Computed values

TeAsI in P2₁/m
functional: rVV10
average volume per atom: 34 Å^3/atom

TlAsTe₂ in R3m
functional: LC-ωPBE+SOC
average volume per atom: 31 Å^3/atom

NbHf₂Te₆ in P3̄1m
functional: HSE06+D3(BJ)
average volume per atom: 26 Å^3/atom

KLaO2 in P63/mmc
functional: BEEF-vdW
average volume per atom: 19 Å^3/atom
experimental value: KLaO2 (R-3m): volume 18.49 Å³/atom (diffraction)

CuTiB in Cmcm
functional: r²SCAN
average volume per atom: 11 Å^3/atom

MgGdCu2 in Fm-3m
functional: SevenNet-l3i5 (machine-learned potential)
average volume per atom: 19 Å^3/atom

strontium metavanadate (SrV₂O₆) in C2/m, under biaxial strain of +0.8% in the (010) plane
functional: GGA-PBEsol
average volume per atom: 13 Å^3/atom
experimental value: unstrained SrV2O6 (Pnma): volume 12.49 Å³/atom (diffraction)

Zn₂HgMg₂Te₅ in R3m
functional: r²SCAN
average volume per atom: 32 Å^3/atom